HfPtS₄ (space group P2/m), under uniaxial strain of -4.5% in the [001] direction
functional: PBE+D3(BJ)
longest distance from Pt to its first shell of neighbours: 2.431 Å
mean transverse strain: 0.967 %

SiSn (space group Cm)
functional: DFT (PBE)
density of states within about 0.2 eV of the Fermi level: 0.066 states/eV per atom

9R Li (space group R3̄m), under uniaxial strain of -1% in the [0001] direction
functional: BLYP
volume: 19.4 Å³/atom
measured: unstrained Li (R-3m): volume 21.06 Å³/atom (20 K, diffraction)

Si (space group Ia-3)
functional: DFT (PBE)
volume: 18.4 Å³/atom
measured: volume 18.26 Å³/atom (diffraction)